Computed values

DFT (r2SCAN) gives Ruddlesden–Popper KLaO4Ti (+1.6% biaxial strain in the (001) plane) a lattice constant a of 3.900 Å, a lattice constant c of 13.26 Å, a density of 4.772 g/cm³, a mean distance to the nearest neighbour of 2.124 Å, a shortest distance from La to its first shell of neighbours of 2.330 Å and a longest distance from La to its first shell of neighbours of 2.799 Å. In the lab, unstrained KLaO4Ti (P4/nmm) shows a = 3.841, c = 13.47 Å (298 K, diffraction). DFT (PBEsol) gives tetragonal Bi2GeTe4 in I-4m2 a lattice constant a of 6.138 Å, a lattice constant c of 12.05 Å, a density of 7.320 g/cm³ and a mean distance to the nearest neighbour of 3.003 Å. In the lab, Bi2GeTe4 (trigonal, R-3m) shows a density of 7.512 g/cm³ (X-ray density).